{"compound": "monoclinic Rb3Lu2ScPo6", "space_group": "#12", "method": "r²SCAN", "average volume per atom [Å³/atom]": 38.3}
{"compound": "orthorhombic AgSbS2", "space_group": "#62", "method": "HSEsol+SOC", "calculated smallest valence-to-conduction band gap at the same k-point [eV]": 1.866, "observed": "AgSbS2 (miargyrite, monoclinic, Cc): band gap 1.72 eV (powder, diffuse reflectance spectroscopy)"}
{"compound": "monoclinic HgPb2Br4", "space_group": "#12", "method": "r²SCAN", "average volume per atom [Å³/atom]": 38.9}
{"compound": "(10-10)-oriented trigonal Ba2MgSn6 surface", "space_group": "#164", "system": "18.0 Å film", "method": "PET-MAD-S 1.6 (machine-learned potential)", "γ_surf [J/m^2]": 0.38}